Computed values

r²SCAN predicts that a neutral vacant barium site (Va(Ba)) in Ba₃Cr₂S₆ in R-3c (44-atom supercell, referenced to the pure elements) (remark: not the ground state) has a formation energy E_f of 6.30 eV.
rigid-ion Morse (force field) predicts that GeO₄Zr in I4₁/a has a B_0 of 247 GPa. Measurements on GeO4Zr (I41/a) find a bulk modulus of 238 GPa (high-pressure angle-dispersive powder X-ray diffraction).
HISS gives a beryllium substitutional on zinc (Be(Zn)) in β-NaFeO2-type GeN₂Zn (1/8 substitution) a computed largest gap near E_F of 4.259 eV and a computed E_LUMO − E_HOMO of 4.259 eV. When undoped GeN2Zn (Pna21) is measured, the band gap is 3.3 eV (approximate value).
optPBE-vdW predicts that a rubidium substitutional on barium (Rb(Ba)) in Ag₃BaIn₄ in P4/mmm (1/4 substitution) has an energy of substitution of 1.30 eV.
mBJ predicts that a neutral vacant fluorine site (Va(F)) in AgF₂H in R-3m (calculated in a cell of 32 atoms) has a net spin magnetic moment per cell of 1 μB and a largest local magnetic moment (spin contribution) of 0.052 μB.
rVV10 gives the (001) surface of Ca3RhCu in Pmmn (12.9 Å film) a workfunction of 3.48 eV.
r²SCAN+rVV10 predicts that a neutral cobalt self-interstitial (Coᵢ) in Co₃Te₄ in R-3m (calculated in a cell of 28 atoms) has a density of electronic states g(E) within roughly 0.4 eV on either side of the Fermi level of 0.603 states/eV per atom, a degree of spin polarisation around E_F of -20.41 %, a net spin magnetic moment per cell of 11.34 μB and a largest local magnetic moment (spin contribution) of 1.702 μB.
LDA gives the (110) surface plane of PoSn in F-43m (10.2 Å thick) an IP of 5.01 eV.
r²SCAN predicts that Ba5InGa2 in Fmmm has an a-axis lattice constant of 12.50 Å, a cell parameter along the b axis of 12.50 Å and a lattice parameter c of 17.35 Å.
r²SCAN predicts that a zinc substitutional on indium (Zn(In)) (4-fold site) in In₃O₄ in I4₁/amd (1/12 substitution) has a density of electronic states g(E) within roughly 0.4 eV on either side of the Fermi level of 0.124 states/eV per atom.
HSE06 gives Al₄As₇GaIn₃Sb in Pm a theoretical density of 4.735 g cm⁻³, an average nearest-neighbour interatomic distance of 2.513 Å, an a-axis lattice constant of 7.230 Å, a cell parameter along the b axis of 4.159 Å, a lattice parameter c of 13.84 Å and a conventional-cell β of 100.1 degrees.
rVV10 gives an arsenic substitutional on sulfur (As(S)) in SSeSi in P-1 (1/12 substitution) an energy of substitution of 2.02 eV.